Calculated properties

C3Pb4Si (P3m1) was studied in r2SCAN, where its density of states within about 0.2 eV of the Fermi level equals 0.284 states/eV per atom.
Within MEAM (force field), hcp lithium metal (P6_3/mmc) (-1% uniaxial strain along [11-20]) is found to have a volume of 21.2 Å³/atom. In experiments on unstrained Li (P63/mmc), the volume is 21.34 Å³/atom (78 K, diffraction).
Within PBE, Sr2HfSnO6 (Fm-3m) (at 2 GPa) (remark: doubtful) is found to have a hole mass (harmonic mean over directions) of 1.236 m_e.
AlGaNP (R3m) (at 2.5 GPa) was studied in PET-OMat-S (machine-learned potential) (remark: without LO-TO splitting), where its highest zone-center phonon equals 527 cm-1.
germanium monosulfide (GeS) (R3m) was studied in PBE, where its volume equals 21.0 Å³/atom. In the lab, GeS (Pnma) shows a volume of 20.48 Å³/atom (diffraction).
Within PBEsol, N3Nb2Ti (P4/mmm) is found to have a volume of 10.1 Å³/atom.
AgIr (P-6m2) was studied in RPBE, where its calculated band gap equals 0.00 eV.
Within GLLB-SC, ferroelectric sodium nitrite (+1.6% uniaxial strain along [001], other dimensions held) is found to have a calculated smallest direct gap of 4.676 eV. Measurements on unstrained NaNO2 (Imm2) find an optical gap of 3.14 eV (single crystal, 298 K, approximate, optical absorption edge).
O6Si2Ti (C222) (-3% biaxial strain in the (001) plane, other dimensions held) was studied in LDA, where its calculated band gap equals 4.32 eV.
Within PBE+D3(BJ), MoSe2Te2W (P3m1) (+2.25% biaxial strain in the (0001) plane) is found to have a strain normal to the (0001) plane of -0.919 %.
fcc copper was studied in PBEsol, where its transverse speed of sound in a polycrystal equals 2.547 km/s and its elastic Debye temperature equals 379.1 K. Experiment gives Cu (Fm-3m) a transverse speed of sound of 2.27 km/s (298 K) and a Debye temperature of 315 K (3-layer polytype, calorimetric, Debye curve fitted where Cm = half of 3R).
zinc-blende CdSe (F-43m) was studied in r2SCAN, where its shear modulus (Hill average) equals 15.38 GPa, its Young's modulus (Hill average) equals 42.00 GPa, its elastic constant C11 equals 63.44 GPa, its elastic constant C12 equals 46.23 GPa and its elastic constant C44 equals 22.68 GPa. Measurements on CdSe (F-43m) find a Young's modulus of 53 GPa (film, on GaSb (211)B substrate, nanoindentation). Measurements on CdSe (P63mc) find a shear modulus of 15 GPa (polycrystal, 298 K).
Within PET-OMAD-S (machine-learned potential), HfN3Zr2 (Cm) (remark: without LO-TO splitting) is found to have a highest zone-center phonon of 636 cm-1.
Within PBE, I2K4O (I4/mmm) (-1% biaxial strain in the (100) plane) (remark: doubtful: the differences between the cells may be largely numerical noise or rounding) is found to have a hole mass (harmonic mean over directions) of 1.704 m_e.
Within WC, LiMgPtSn (F-43m) is found to have a density of states within about 0.2 eV of the Fermi level of 0.270 states/eV per atom and a mean Fermi velocity of 9.743 10⁵ m/s.
Al3GaIn4N8 (Cm) was studied in SCAN, where its calculated band gap equals 1.14 eV.
Within Stillinger-Weber (force field), Cd4S3Te (Amm2) (+1% biaxial strain in the (010) plane) is found to have a volume of 27.3 Å³/atom.
AlPO4 (I-4) (-2.25% biaxial strain in the (001) plane) was studied in r2SCAN (remark: without LO-TO splitting), where its highest zone-center phonon equals 1108 cm-1.
Pb3Se9Ti2Zr (P-3m1) was studied in MACE-MPA-0 (machine-learned potential), where its volume equals 27.1 Å³/atom.
ordered W0.75Mo0.25O3 (Amm2) was studied in PBE, where its volume equals 14.4 Å³/atom.
Within optB88-vdW, AlCsSeTe (Fmmm) (-1.5% uniaxial strain along [010]) is found to have a calculated smallest direct gap of 2.240 eV.
Within vdW-DF-cx, ordered W0.5Mo0.5O3 (P4/n) (-2.25% uniaxial strain along [100]) is found to have a volume of 13.2 Å³/atom.
Within MACE-MPA-0 (machine-learned potential), NaCa2Nb3O10 (P4/mmm) is found to have a volume of 14.7 Å³/atom.
Within PBE+rVV10L, a sheet of BiInSe3 (remark: doubtful) is found to have an ionization potential of 5.79 eV.
Within PBEsol, Si5GeN8 (Pm) (-3% uniaxial strain along [100]) is found to have a volume of 10.7 Å³/atom.
Within MACE-MPA-0 (machine-learned potential), GeHfP4Sn2 (Cm) is found to have a volume of 26.9 Å³/atom.
Within Tersoff (force field), ordered Ge0.25Si0.75 (P-4m2) (-3% biaxial strain in the (100) plane) is found to have a volume of 19.8 Å³/atom.
Zr3NbC4 (R-3m) (+1% biaxial strain in the (0001) plane) was studied in r2SCAN, where its density of states within about 0.2 eV of the Fermi level equals 0.252 states/eV per atom, its energy relative to the unstrained cell equals 3.966 meV/atom and its mean in-plane stress, positive in tension equals 5.147 GPa.
Within SevenNet-l3i5 (machine-learned potential), Al4Mo6Nb5Ta (C2) is found to have a bulk modulus of 184 GPa.
Within PBE, Bi3ClO4PSb (Cm) (-1.2% biaxial strain in the (001) plane) is found to have a longest distance from Bi to its first shell of neighbours of 2.363 Å and a strain normal to the (001) plane of 0.799 %.
Within PBE, MnNi5Pt6 (P4/mmm) (+2% biaxial strain in the (001) plane) is found to have a density of states within about 0.4 eV of the Fermi level of 1.369 states/eV per atom, a spin polarisation near the Fermi level of -36.56 %, a largest spin moment on one atom of 3.725 μB and a mean in-plane stress, positive in tension of 3.822 GPa.
Within PBE, Al3As7Ga4 (Cm) (Cm order with 48% unlike pairs) is found to have a calculated band gap of 0.80 eV.